{"compound": "hexagonal diamond Si", "system": "(0001)-plane biaxial strain: +1.5%", "expt.": "unstrained Si (Fd-3m): volume 20.02 Å³/atom (diffraction)", "method": "SCC-DFTB (tight binding)", "atomic volume [Å3/atom]": 20.9}
{"compound": "trigonal GeSb4Te4", "space_group": "No. 164", "method": "LDA", "atomic volume [Å3/atom]": 29.7}
{"compound": "cubic Cu2NiSn", "space_group": "No. 216", "expt.": "Cu2NiSn (Fm-3m): volume 13.26 Å³/atom (diffraction)", "method": "PET-OMat-S (machine-learned potential)", "atomic volume [Å3/atom]": 13.8}
{"compound": "orthorhombic WMoN2", "space_group": "No. 25", "system": "(100)-plane biaxial strain: -3%", "method": "MACE-MPA-0 (machine-learned potential)", "atomic volume [Å3/atom]": 9.6}